In the lab, Pb3O4 (P42/mbc) shows a refractive index of 2.42 (at 671 nm, mineralogical index in lithium light) and a size of the birefringence of 0.01 (tetragonal, at 589 nm).
Task: estimate the r²SCAN shifted to the HSE06 gap result for trilead tetraoxide in P42/mbc, tetragonal.
Answer: zero-frequency electronic refractive index 2.26, optical permittivity ε_opt 5.12, refractive index at a wavelength of 589 nm 2.47, birefringence Δn at long wavelengths 0.008, refractive-index anisotropy at 589 nm 0.103 and photon energy hν at the 1 per micron onset of direct absorption 2.18 eV

Q: What does r²SCAN shifted to the HSE06 gap with spin–orbit coupling give for AlBiCl4Se in I-4, tetragonal?
A: The zero-frequency electronic refractive index is 2.14, the optical permittivity ε_opt is 4.59, the refractive index at a wavelength of 589 nm is 2.30, the birefringence Δn at long wavelengths is 0.023, the refractive-index anisotropy at 589 nm is 0.036 and the photon energy hν at the 1 per micron onset of direct absorption is 2.74 eV.

Q: What does r²SCAN+U shifted to the HSE06 gap give for the lithium molybdenum oxide Li5MoO5 in C2/m, monoclinic?
A: The zero-frequency electronic refractive index is 2.05, the optical permittivity ε_opt is 4.19, the refractive index at a wavelength of 589 nm is 2.13, the birefringence Δn at long wavelengths is 0.149, the refractive-index anisotropy at 589 nm is 0.214 and the photon energy hν at the 1 per micron onset of direct absorption is 1.95 eV.

Task: estimate the r²SCAN+rVV10 shifted to the HSE06 gap result for C15H12O7 in P-1, triclinic.
Answer: zero-frequency electronic refractive index 1.73, optical permittivity ε_opt 3.01, refractive index at a wavelength of 589 nm 1.78, birefringence Δn at long wavelengths 0.331, refractive-index anisotropy at 589 nm 0.384 and Abbe number Vd 19